Benchmark for RbGeI3 (Pm-3m)

Lattice constant a. Calculations give 5.984 Å with GGA-PBE, 5.891 Å with r²SCAN and 5.807 Å with GGA-PBEsol. In the lab it is 5.994 Å (diffraction).

Volume. Calculations give 40.32 Å³/atom with WC, 38.21 Å³/atom with DFT-LDA, 41.22 Å³/atom with PET-MAD-S 1.6 (machine-learned potential), 41.21 Å³/atom with r²SCAN, 39.24 Å³/atom with PET-OMAD-S (machine-learned potential), 46.29 Å³/atom with RPBE, 39.17 Å³/atom with GGA-PBEsol, 43.13 Å³/atom with CHGNet 0.3.0 (machine-learned potential), 39.99 Å³/atom with r²SCAN+rVV10, 41.37 Å³/atom with TPSS, 41.64 Å³/atom with rVV10+SOC, 42.69 Å³/atom with PET-OMat-S (machine-learned potential), 42.85 Å³/atom with GGA-PBE and 43 Å³/atom with PBE+SOC. Measurements give 43.07 Å³/atom (diffraction).